How well do first-principles methods describe SrSn2Se4 (Fdd2)?

Volume
- calculated, vdW-DF2: 33.95 Å³/atom
- calculated, optB88-vdW: 30.26 Å³/atom
- calculated, DFT-PBE: 31.23 Å³/atom
- calculated, rVV10: 30.91 Å³/atom
- measured: 28.99 Å³/atom (293 K, diffraction)